Calculated properties

When ordered Pt₅Si₀.₅Ge₀.₅ in P1̄ is calculated with PET-OMAD-S (machine-learned potential) (remark: doubtful: it relaxed to a cell whose proportions differ from the given one's by over 8%), the transverse acoustic velocity vT in polycrystalline form is 1.704 km/s and the θD from elastic constants is 233.2 K.

When ordered Mg₀.₂₅Hg₀.₂₅Zn₀.₅Se in R3m is calculated with r2SCAN meta-GGA (remark: doubtful), the κL along the c axis at 300 K is 0.429 W/(m K).

When SrRhIrGe₂ in I4̄m2 is calculated with GGA-PBEsol, the crystal density is 9.438 g cm⁻³, the mean nearest-neighbour distance is 2.610 Å, the a-axis length is 4.170 Å, the c-axis length is 10.69 Å and the ⟨dNN⟩ (Rh site, 4-fold coordination) is 2.448 Å.

When K2ZrRuO6 in Fm-3m is calculated with TM (remark: doubtful: a missing or small moment may come from starting with too little spin, or none), the density of electronic states g(E) within roughly 0.2 eV on either side of the Fermi level is 0.515 states/eV per atom.

When ordered YTa₀.₅Nb₀.₅Se₄ in C2 is calculated with GGA-PBEsol (remark: without LO-TO splitting), the highest optical phonon frequency at Γ is 273 1/cm.

We ran SOGGA11 on Hf₃Rh₂Pt in P4/mmm and found that its V/N is 18.0 Å^3/atom.

We ran MACE-MPA-0 (machine-learned potential) on Mg2Cd2Hg2TeS5 in C2 (remark: without LO-TO splitting) and found that its highest optical phonon frequency at Γ is 305 1/cm.

We ran GGA-PBEsol on PbS2 in Pbcn and found that its V/N is 25.8 Å^3/atom.

When CsRbSbF₅ in Amm2 (+1.6% (100) biaxial strain) is calculated with PET-MAD-S 1.6+D3(BJ) (machine-learned potential), the V/N is 20.0 Å^3/atom.

When B1 zinc monoselenide (+3% (001) biaxial strain) is calculated with PET-OMat-S (machine-learned potential), the V/N is 20.2 Å^3/atom. As measured, unstrained ZnSe (F-43m) has a volume of 22.76 Å³/atom (diffraction).

We ran r2SCAN meta-GGA on Ca2Br3F in Pn-3m and found that its crystal density is 3.509 g cm⁻³, its mean nearest-neighbour distance is 2.964 Å, its a-axis length is 6.845 Å, its mean nearest-neighbour (NN) distance of fluorine for a coordination number of 4 is 2.964 Å and its mean nearest-neighbour (NN) distance of bromine for a coordination number of 4 is 2.964 Å.

When WTi₂VC₄ in R3m is calculated with GGA-PBEsol, the K0 is 310 GPa.

When ordered In₀.₂₅Ga₀.₅Al₀.₂₅P in I4̄ is calculated with GGA-PBEsol, the static relative permittivity is 12.5.

When Pd₅SnAs in P4/mmm is calculated with r2SCAN meta-GGA, the V/N is 16.2 Å^3/atom.

We ran HSE06 hybrid DFT on K2CdSiS3Te in Cm (on the lattice of Ag2CdSiS3Te) and found that its theoretical band-gap energy is 2.28 eV.

We ran DFT-LDA on CuGaSn in F4̄3m and found that its C44 is 23.58 GPa, its Poisson's ratio (Hill) is 0.374, its speed of sound (longitudinal, polycrystalline) is 3.972 km/s, its transverse acoustic velocity vT in polycrystalline form is 1.780 km/s and its θD from elastic constants is 227.8 K.